Computed values

compound	space group	case	method	remark	result	experiment
OsTe2(110) surface	Pnnm	-	DFT-r2SCAN	-	surface formation energy 1.2 J m⁻²	-
SSeZr(10-13) surface	P3m1	-	r2SCAN+D4	-	surface formation energy 0.5 J m⁻²	-
HgIn6Te4	P-1	neutral Hg vacancy	r2SCAN+rVV10	-	ΔM_tot per vacancy 0.00 μB	-
ZrPdSi	Pnma	-	DFT-r2SCAN	-	enthalpy of formation -1.0 eV/atom	-
Ag3GaLa4	P4/mmm	-	DFT-r2SCAN	-	modulus of elasticity in shear 19 GPa; Young's modulus (Y) 51 GPa	-
GeRhZr(201) surface	Pnma	-	DFT-r2SCAN	-	surface formation energy 2.0 J m⁻²	-
Bi2MoO6	Cmce	-	DFT-HSE06	-	calculated smallest direct band-gap energy E_g,dir 1.19 eV	-
Cs2PbTe3	C2/m	-	r2SCAN+rVV10	-	magnetic moment 0.0 μ_B/atom	-
Bi2S6Ta3	P63/mcm	-	DFT-r2SCAN	-	magnetic moment 0.0 μ_B/atom	-
InN4PZn2	Pc	-	a calculation of effective masses (r2SCAN on HSE06's structure, without spin-orbit coupling)	-	electron DOS mass 0.27 m_0; hole DOS mass 1.19 m_0; avg. m_h* 1.14 m_0; smallest splitting between the lowest and next conduction bands near the conduction band minimum 2.26 eV; m*_e along the lightest axis 0.27 m_0; maximum directional electron effective mass 0.28 m_0	-
Mg32Pt16ZnSn15	Fmm2	-	DFT-r2SCAN	-	cell volume per atom 19 Å³ per atom	-
CuNd2RbS4	Cmcm	-	r2SCAN+rVV10	4f moments left out	magnetic moment 0.0 μ_B/atom	-
MgB2O4	C2/c	-	DFT-r2SCAN	-	density ρ 3.33 g cm⁻³; ΔE vs. competing phases 34 meV atom⁻¹; cohesive energy 6.36 eV/atom	-
K4Na2O15Si6(10-1) surface	C2/c	-	DFT-r2SCAN	-	VBM depth below vacuum 4.4 eV	-
BaO9TeW2	Pnma	-	DFT-r2SCAN	-	modulus of elasticity in shear 43 GPa; Young's modulus (Y) 108 GPa	-
V2AlN	P63/mmc	-	DFT-r2SCAN	-	calculated E_gap 0.0 eV	-
Ca2CoIrO6	P21/c	neutral missing O atom (VO), O-rich limit	DFT-r2SCAN	-	defect formation energy 3.1 eV	-
Ir2SiZn	Fm-3m	-	DFT-r2SCAN	-	K_0 270 GPa	-
SnSbTe3	R-3	-	r2SCAN+rVV10	-	density ρ 5.99 g cm⁻³; ΔE vs. competing phases 58 meV atom⁻¹; cohesive energy 2.88 eV/atom	-
Ca3C3Cl2	Cmcm	(130) surface	r2SCAN+rVV10	-	surface formation energy 0.7 J m⁻²	-
CaMgSi(102) surface	Pnma	-	DFT-PBEsol	-	surface formation energy 1.0 J m⁻²	-
stannite Cu2HgSiTe4	I-42m	-	DFT-r2SCAN	-	K_0 54 GPa	-
SbScTe3	R3m	-	r2SCAN+rVV10	-	density ρ 5.86 g cm⁻³; ΔE vs. competing phases 18 meV atom⁻¹; cohesive energy 3.67 eV/atom	-
ScPd2Ga	Fm-3m	-	DFT-r2SCAN	-	cell volume per atom 16 Å³ per atom	volume 15.97 Å³/atom (diffraction)